SrLaCu (Pmma)
functional: r2SCAN meta-GGA
volume: 35.7 Å³/atom

C2H14N2Nd2O16S4 (P21/c)
functional: r2SCAN+rVV10
volume: 10.2 Å³/atom
observed: volume 10.31 Å³/atom (293 K, diffraction)

rhombohedral ordered Ga0.2Al0.8 (R-3m)
functional: r2SCAN meta-GGA
volume: 16.1 Å³/atom

CsRbCdCl4 (I4mm)
functional: r2SCAN+rVV10
volume: 31.9 Å³/atom

monoclinic BaFe2AsN2 (P21/m)
functional: r2SCAN meta-GGA
volume: 18.1 Å³/atom

filled skutterudite LaOs4As12
functional: r2SCAN meta-GGA
volume: 18.6 Å³/atom

tetragonal InSb2O4Cl (P4/mmm)
functional: r2SCAN meta-GGA
volume: 15.2 Å³/atom

tetragonal Ti2WPd (P4/mmm)
functional: r2SCAN meta-GGA
volume: 15.5 Å³/atom

monoclinic Li4CuCo5O12 (C2)
functional: r2SCAN+U
volume: 9.0 Å³/atom

tetragonal LaPdGaGe2 (I-4m2)
functional: r2SCAN meta-GGA
volume: 19.9 Å³/atom

hexagonal KZnSeF (P63mc)
functional: r2SCAN meta-GGA
volume: 22.2 Å³/atom

monoclinic Pb2RuCl8 (C2/m)
functional: r2SCAN+rVV10
volume: 27.2 Å³/atom

hexagonal Zr6InSb2 (P-62m)
functional: r2SCAN meta-GGA
volume: 22.9 Å³/atom

orthorhombic ordered ZnBr1.5Cl0.5 (Pmm2)
functional: r2SCAN+rVV10
volume: 26.9 Å³/atom

orthorhombic HfO2 (Pbcn)
functional: r2SCAN meta-GGA
volume: 12.5 Å³/atom
observed: HfO2 (P21/c): volume 11.53 Å³/atom (diffraction)

tetragonal Ca2Pt4Zn3Al (P-4m2)
functional: r2SCAN meta-GGA
volume: 18.4 Å³/atom

triclinic Li5Ni3Ti2O10 (P-1)
functional: r2SCAN+U
volume: 8.8 Å³/atom

orthorhombic AuSnTe (Pmn21)
functional: r2SCAN+rVV10
volume: 26.8 Å³/atom

monoclinic C4H11N2O6P (P21)
functional: r2SCAN+rVV10
volume: 9.1 Å³/atom
observed: volume 9.59 Å³/atom (295 K, diffraction)

Y4Ni3Rh (Pmm2)
functional: r2SCAN meta-GGA
volume: 20.4 Å³/atom

cubic BaNiZn3 (Pm-3m)
functional: r2SCAN meta-GGA
volume: 21.1 Å³/atom

monoclinic Ba4AsI5 (C2/m)
functional: r2SCAN+rVV10
volume: 47.5 Å³/atom

monoclinic Tl2PuSnTe4 (P2/m)
functional: r2SCAN+rVV10
volume: 34.1 Å³/atom

Cs3Ho2ScTe6 (C2/m)
functional: r2SCAN+rVV10
volume: 37.4 Å³/atom